crystal  space group  system  method  remark  result  measured
FeIr₄  I4/m  -  SOGGA  not the ground state  density of states within about 0.4 eV of the Fermi level 1.020 states/eV per atom; spin polarisation near the Fermi level 2.70 %; largest spin moment on one atom 2.336 μB  -
Si₂STe₂Se  Cm  -  vdW-DF2  -  formation energy -0.23 eV per atom  -
Sc₂InGaN₄  P3m1  +0.8% uniaxial strain parallel to [0001]  optB88-vdW  -  calculated band gap 1.31 eV  -
Al₃GaO₄  C2  -  r2SCAN+D3(BJ)-ATM  -  formation energy -2.37 eV per atom  -
ScTiRuFe  F4̄3m  constrained to the ScZrRuFe lattice  DFT (r2SCAN)  doubtful; without LO-TO splitting  highest zone-center phonon 243 cm⁻¹  -
KScSe2  R-3m  -  DFT-PBEsol  -  formation energy -1.64 eV per atom  -
CrFe₂Pd₂  I4/mmm  -  HISS  doubtful: the cell isn't fully relaxed  magnetic moment 2.36 μB per atom  -
lead telluride  P6₃/mmc  +0.8% uniaxial strain parallel to [112̄0]  DFT-PBEsol  without LO-TO splitting  highest zone-center phonon 107 cm⁻¹  unstrained PbTe (Fm-3m): highest zone-centre phonon = 31.7 cm⁻¹ (a transverse optical mode, at 300 K)
LaHf₂Al₄  I4/mmm  -  HISS+SOC  -  volume 21.2 Å³ per atom  -
V₂NiPd₅  I4/mmm  -  vdW-DF2  -  volume 15.6 Å³ per atom  -
HfRu₄VN₆  P3m1  -  DFT-PBEsol  -  density of states within about 0.4 eV of the Fermi level 0.513 states/eV per atom  -
SrCaAgP  F4̄3m  -  DFT-PBEsol  -  formation energy -0.64 eV per atom  -